Compound & Symmetry & Functional & Remark & Result & experimental value \\
\hline
α′-NaV₂O₅ & - & revPBE+D3 & in its own antiferromagnetic order & magnetic moment 0.00 μB per atom & - \\
2H-WSe2 & P63/mmc & vdW-DF-cx & - & volume 20.2 Å³ per atom & volume = 20.26 Å³/atom (diffraction) \\